First-principles data

Calculations on C15 ScNi2 with DFT (r2SCAN) yield a lowest zone-centre optic mode frequency (negative when imaginary) of 121.7 cm⁻¹. With DFT-PBE, we obtain for chalcopyrite CdSiAs2 an effective mass of electrons of 0.04 m₀. With DFT-PBEsol, we obtain for tetragonal Sr2TiSnO6 (space group P4mm, no. 99) (remark: doubtful: it includes the strain energy of another functional's geometry) a formation energy from the elements of -2.76 eV atom⁻¹. With DFT-PBEsol, we obtain for orthorhombic ordered Ba0.5Sr0.5ZrO3 (space group Amm2, no. 38) a lowest zone-centre optic mode frequency (negative when imaginary) of -29.36 cm⁻¹, an average high-frequency dielectric constant of 4.782 and a directionally averaged long-wavelength refractive index of 2.187. Experiment gives MgTa2O6 (P42/mnm) a bulk modulus of 205.8 GPa (powder, high-pressure synchrotron X-ray diffraction). Calculations on MgTa2O6 (space group P-421m) with SevenNet-0 (machine-learned potential) yield a bulk modulus K of 165 GPa. With vdW-DF-C09, we obtain for HfReS3Se (space group P3m1) (on the lattice of MoReS3Se) a DOS near EF (about ±0.2 eV) of 0.831 states/eV per atom. Calculations on tetragonal VNbO4 (space group I-4m2, no. 119) (alternating spin-up and spin-down (110) planes) with DFT-PBE (remark: doubtful: it includes the strain energy of another functional's geometry) yield an energy relative to the solution obtained from ferromagnetic initial spins of 165.8 meV per V atom. As measured, unstrained TiO2 (anatase, I41/amd) has a hole mass of 0.8 m_e. With DFT (r2SCAN), we obtain for anatase (TiO2) (-0.8% isotropic strain within the (100) plane) a reciprocal of the direction-averaged inverse hole effective mass of 1.455 m₀, an energy relative to the unstrained structure of 1.625 meV/atom and a ⟨σ∥⟩ (tension positive) of -2.682 GPa. With PET-OMat-S (machine-learned potential), we obtain for orthorhombic Fe2PtPd (space group Pmmm, no. 47) a GH of 83.38 GPa, a VRH Young's modulus of 213.4 GPa, a Poisson's ratio νH in the Hill approximation of 0.280, a polycrystalline P-wave velocity of 4.699 km s⁻¹, a S-wave velocity of the polycrystalline material of 2.599 km s⁻¹ and a θD from elastic constants of 358.6 K. Calculations on trigonal CdBrI (space group P3m1, no. 156) with PBE0@PBE yield a computed VBM–CBM gap of 3.75 eV. With PET-OMat-S (machine-learned potential), we obtain for tetragonal Pt3Al (space group P4/mbm, no. 127) a volume per atom of 15.1 A^3/atom. Calculations on monoclinic Al6PAs2Sb3 (space group Pm, no. 6) with PET-MAD-S 1.6 (machine-learned potential) yield a volume per atom of 25.6 A^3/atom. With rigid-ion Morse (force field), we obtain for Zn2Sn3O8 (space group P63mc) (-2% biaxial strain in the (0001) plane) an energy relative to the unstrained structure of 10.25 meV/atom and a ⟨σ∥⟩ (tension positive) of -6.944 GPa. Calculations on rhombohedral ordered Mg0.5Zn0.5Se (space group R3m, no. 160) (under 6 GPa pressure) with HSE06@PBE yield a computed VBM–CBM gap of 3.03 eV. When unstrained NaInS2 (R-3m) is measured, the band gap is 2.3 eV. Calculations on rhombohedral NaInS2 (space group R-3m, no. 166) ((0001) in-plane biaxial strain of +2.4%, no out-of-plane cell relaxation) with GLLB-SC yield a computed VBM–CBM gap of 3.43 eV. With GW (G0W0 from PBE), we obtain for monoclinic ordered Ge0.75Si0.25 (space group C2/m, no. 12) (+0.8% isotropic strain within the (100) plane) a computed lowest direct bandgap of 0.938 eV. Calculations on GeSi2O6 (space group C2) (-1% biaxial strain in the (001) plane) with PBE+D3(BJ) yield an effective mass of electrons of 0.64 m₀. With DFT-PBEsol, we obtain for rhombohedral RuBiFe2O6 (space group R3, no. 146) (remark: not the ground state) a volume per atom of 11.1 A^3/atom. As measured, unstrained InSe (P63/mmc) has a highest zone-centre phonon of 227 cm⁻¹ (micro-Raman at room temperature). Calculations on beta-InSe (space group P6_3/mmc, no. 194) (+1.6% isotropic strain within the (0001) plane) with r2SCAN+D4 (remark: without LO-TO splitting) yield a maximum zone-center phonon frequency (no LO-TO splitting) of 221 cm⁻¹. With DFT-PBE, we obtain for GaAl2P3 (space group Cm) a volume per atom of 20.9 A^3/atom. Calculations on tetragonal LuGaO3 (space group I4/mcm, no. 140) with DFT-PBEsol yield an effective mass of electrons of 0.33 m₀. With DFT-PBEsol, we obtain for tetragonal BAlN2 (space group P-4m2, no. 115) a formation energy from the elements of -1.11 eV atom⁻¹. Calculations on monoclinic ordered Ge0.5Si0.5O2 (space group P2_1/c, no. 14) (uniaxial [001] strain of +2%, laterally clamped) with GLLB-SC yield an effective mass of electrons of 0.37 m₀. With PET-OMAD-S+D3(BJ) (machine-learned potential), we obtain for alpha-Zn3P2 (-1% isotropic strain within the (100) plane) an energy relative to the unstrained structure of 1.647 meV/atom and a ⟨σ∥⟩ (tension positive) of -1.548 GPa.